triclinic B<sub>2</sub>GaPt<sub>2</sub> in P-1 | r²SCAN | formation energy from the elements: -0.2 eV per atom
orthorhombic BY<sub>5</sub> in Pmc2<sub>1</sub> | r²SCAN | formation energy from the elements: -0.1 eV per atom
MgZrSnO4 in P21/c | r²SCAN+rVV10 | formation energy from the elements: -2.8 eV per atom
monoclinic Ga<sub>2</sub>O<sub>3</sub>Zr in P2<sub>1</sub>/c | r²SCAN | formation energy from the elements: -2.4 eV per atom
trigonal Ga<sub>3</sub>Ge<sub>5</sub>Zn<sub>2</sub> in P-3m1 | r²SCAN | formation energy from the elements: 0.0 eV per atom
orthorhombic Al<sub>2</sub>B in Cmcm | r²SCAN | formation energy from the elements: 0.1 eV per atom
trigonal FeHfNS<sub>2</sub> in P-3m1 | r²SCAN+rVV10 | formation energy from the elements: -1.2 eV per atom
orthorhombic NO<sub>2</sub>ScZr in Ibca | r²SCAN+rVV10 | formation energy from the elements: -3.1 eV per atom
monoclinic MgO<sub>6</sub>VZn<sub>4</sub> in C2/m | r²SCAN+U | formation energy from the elements: -1.9 eV per atom
cubic La<sub>2</sub>NaO<sub>11</sub>Ta<sub>3</sub> in Pn-3 | r²SCAN | formation energy from the elements: -3.2 eV per atom
tetragonal Ag<sub>2</sub>As<sub>4</sub>Fe<sub>3</sub>Hf in P4mm | r²SCAN+rVV10 | formation energy from the elements: -0.2 eV per atom
monoclinic Fe<sub>6</sub>Zn in C2/m | r²SCAN | formation energy from the elements: 0.0 eV per atom
Fe5Ir7 in Cmmm | r²SCAN | formation energy from the elements: -0.1 eV per atom
CaSn3 in Pm-3m | GGA-PBEsol | formation energy from the elements: -0.5 eV per atom; vs expt.: formation enthalpy = -180 kJ/mol, or -0.466 eV per atom (give or take 0.044, at 298 K)
trigonal AgTa<sub>2</sub>Te<sub>6</sub>Y in P3 | r²SCAN+rVV10 | formation energy from the elements: -0.6 eV per atom
trigonal Ba<sub>2</sub>BrLiO<sub>6</sub> in P-3m1 | r²SCAN | formation energy from the elements: -1.6 eV per atom
monoclinic CaHg<sub>2</sub>O<sub>3</sub> in C2/m | r²SCAN | formation energy from the elements: -1.4 eV per atom
tetragonal Au<sub>2</sub>Se in P4/nmm | r²SCAN+rVV10 | formation energy from the elements: 0.0 eV per atom
monoclinic BIn<sub>4</sub> in C2/m | r²SCAN | formation energy from the elements: 0.1 eV per atom
cubic SrTe in I-43m | r²SCAN+rVV10 | formation energy from the elements: -1.8 eV per atom
monoclinic Pd<sub>5</sub>Te<sub>3</sub> in P2 | r²SCAN+rVV10 | formation energy from the elements: -0.3 eV per atom
orthorhombic GeMn<sub>2</sub>Sr in Cmcm | r²SCAN | formation energy from the elements: -0.3 eV per atom
orthorhombic N<sub>3</sub>NaSi<sub>2</sub> in Cmc2<sub>1</sub> | HSE | formation energy from the elements: -1.1 eV per atom
GdNbSiN4 in Fddd | r²SCAN | formation energy from the elements: -1.2 eV per atom
orthorhombic Fe<sub>5</sub>P<sub>3</sub>Y in Pnma | r²SCAN | formation energy from the elements: -0.6 eV per atom
monoclinic CaCoCuF<sub>7</sub> in C2/c | HSE | formation energy from the elements: -2.6 eV per atom
hexagonal Fe<sub>3</sub>GaSb<sub>2</sub> in P6/mmm | r²SCAN | formation energy from the elements: 0.1 eV per atom
orthorhombic As<sub>8</sub>CdGa<sub>6</sub>Ge in Imm2 | r²SCAN | formation energy from the elements: -0.3 eV per atom
tetragonal AuHfTiW in P4/nmm | r²SCAN | formation energy from the elements: -0.3 eV per atom
LiMgGaAlPbBi in P3m1 | r²SCAN | formation energy from the elements: 0.0 eV per atom
Ni2Pd3 in R-3m | r²SCAN | formation energy from the elements: 0.0 eV per atom
triclinic FMoS<sub>4</sub>V in P1 | r²SCAN+rVV10 | formation energy from the elements: -1.3 eV per atom